Computed values

According to HSE06, Ca1 F6 Na1 Rb2 (Fm3̄m, cubic) (external pressure of 9 GPa) (remark: without LO-TO splitting) has an ω_max(Γ) of 510 1/cm.
According to r2SCAN, Cu2 Ge1 Si1 Y1 (I4mm, tetragonal) (remark: without LO-TO splitting) has an ω_max(Γ) of 378 1/cm.
According to HSE06+D3(BJ), AgAuS2 (C2/m) (-1% uniaxial strain along [100]) (remark: without LO-TO splitting) has an ω_max(Γ) of 350 1/cm.
According to PET-OMAD-S (machine-learned potential), Al1 Cd1 S1 Sb1 (R3m, rhombohedral) (remark: without LO-TO splitting) has an ω_max(Γ) of 406 1/cm.
At the PBEsol level, Ru1 V2 (P3̄m1, trigonal) (remark: without LO-TO splitting) shows an ω_max(Γ) of 289 1/cm.
In experiments on Si0.5Ge0.5 (diamond-type random alloy, Fd-3m), the highest zone-centre phonon is 490 cm⁻¹ (film, 300 K, Raman scattering). At the PBEsol level, Ge1 Si1 (Amm2, orthorhombic) (+1.5% shear, axes [100] and [001]) (remark: without LO-TO splitting) shows an ω_max(Γ) of 471 1/cm.
According to vdW-DF2, F4 N2 V1 (P1̄, triclinic) (remark: without LO-TO splitting) has an ω_max(Γ) of 2415 1/cm.
According to HSEsol, Rb2HfCl2I4 (C2/m) (-0.5% uniaxial strain along [100]) (remark: without LO-TO splitting) has an ω_max(Γ) of 299 1/cm.
According to PBEsol, Br2 Cl4 Cs2 Sn1 (C2/m, monoclinic) (remark: without LO-TO splitting) has an ω_max(Γ) of 281 1/cm.
According to PBEsol, Al2 Se4 Te1 (I4/m, tetragonal) (ε_[110] = -2%, uniaxial) (remark: without LO-TO splitting) has an ω_max(Γ) of 402 1/cm.
At the PET-OMAD-S (machine-learned potential) level, Hf2 N4 Ti1 Zr1 (P3m1, trigonal) (remark: without LO-TO splitting) shows an ω_max(Γ) of 657 1/cm.
According to PBEsol, Cd1 Se3 Te1 Zn3 (P3m1, trigonal) (uniaxial [112̄0] strain of +1.5%, laterally clamped) (remark: without LO-TO splitting) has an ω_max(Γ) of 219 1/cm.
According to r2SCAN, Al1 Ga1 Hg1 S3 Se1 (P1, triclinic) (-2% (010) biaxial strain) (remark: without LO-TO splitting) has an ω_max(Γ) of 453 1/cm.
According to MACE-MPA-0 (machine-learned potential), Ag2 Cd1 Se4 (I4₁/a, tetragonal) (external pressure of 8 GPa) (remark: without LO-TO splitting) has an ω_max(Γ) of 209 1/cm.
At the r2SCAN level, Al2 In1 N3 (P3̄m1, trigonal) (external pressure of 3 GPa) (remark: without LO-TO splitting) shows an ω_max(Γ) of 740 1/cm.
In experiments on unstrained C1 N1 (Pbca), the highest zone-centre phonon is 2340 cm⁻¹ (20 K, Raman spectroscopy). According to r2SCAN, C1 N1 (Pnnm, orthorhombic) (-1.5% (010) biaxial strain) (remark: without LO-TO splitting) has an ω_max(Γ) of 1392 1/cm.
In the lab, Nb2 O7 Sr2 (Cmc21) shows a highest zone-centre phonon of 864.9 cm⁻¹ (300 K, Raman scattering). According to r2SCAN, Nb2 O7 Sr2 (C2/m, monoclinic) (remark: without LO-TO splitting) has an ω_max(Γ) of 870 1/cm.
At the PBEsol level, Br1 Cs2 I1 K2 O1 (I4mm, tetragonal) (remark: without LO-TO splitting) shows an ω_max(Γ) of 257 1/cm.
According to HISS, Mn2 N1 (P6₃/mmc, hexagonal) (remark: without LO-TO splitting) has an ω_max(Γ) of 662 1/cm.
At the HSE12s level, Ga1 Ru3 (Fm3̄m, cubic) (lattice fixed to that of Fe₃Ga) (remark: without LO-TO splitting) shows an ω_max(Γ) of 242 1/cm.
According to MACE-MPA-0 (machine-learned potential), quaternary Heusler MnCoNiSn (F-43m) (+1% biaxial strain in the (001) plane, other dimensions held) (remark: without LO-TO splitting) has an ω_max(Γ) of 195 1/cm.
At the PBEsol level, Mo1 Ru1 V2 (Fm3̄m, cubic) (remark: without LO-TO splitting) shows an ω_max(Γ) of 255 1/cm.
At the PET-OMat-S (machine-learned potential) level, Al2 Y1 Zn2 (I4/mmm, tetragonal) (remark: without LO-TO splitting) shows an ω_max(Γ) of 289 1/cm.
According to PET-OMat-S (machine-learned potential), Cu2 Mn1 Pt1 (I4/mmm, tetragonal) (uniaxial [110] strain of +4.5%, laterally clamped) (remark: without LO-TO splitting) has an ω_max(Γ) of 206 1/cm.